Compound, Space group, Case, Functional, Volume [Å³ per atom], observed
Hf3NbNi2, Fd-3m, -, r2SCAN meta-GGA, 17.3, -
LiSrCu2Sb2, P-3m1, -, r2SCAN meta-GGA, 21.5, -
Rb2Si2O5 (rubidium disilicate), P42/nmc, -, r2SCAN meta-GGA, 18.1, -
Bi2SnS4, Pnma, -, SCAN, 25.9, -
CdAu2SnS4, C2/m, -, r2SCAN meta-GGA, 23.9, -
LiTe3, C2, no spin, r2SCAN+rVV10, 31.6, LiTe3 (P-3c1): volume = 29.25 Å³/atom (diffraction)
CuTeCl5, C2, -, HSE06+D3, 24.8, -
Hf2GeSiTe2, Pccm, -, r2SCAN meta-GGA, 23.4, -
SnSi4Se6S4, I-4, -, HSE06 hybrid DFT, 38.1, -
stannite Cu2HgGeS4, I-42m, -, r2SCAN meta-GGA, 19.9, volume = 19.84 Å³/atom (diffraction)
Sc3TaC3O, R3m, -, r2SCAN meta-GGA, 11.8, -
Li2Mg12ScAlO16, R-3m, -, r2SCAN meta-GGA, 9.3, -
SbAs9Cl26, P-1, -, rev-vdW-DF2, 29.0, -
MgHg2, I4/mmm, -, DFT (PBEsol), 21.1, volume = 21.60 Å³/atom (diffraction)
Ru4AlSi3, P4/mmm, -, r2SCAN meta-GGA, 12.5, -
InS (indium(II) sulfide), R-3m, -, r2SCAN meta-GGA, 23.8, InS (Pnnm): volume = 23.29 Å³/atom (diffraction)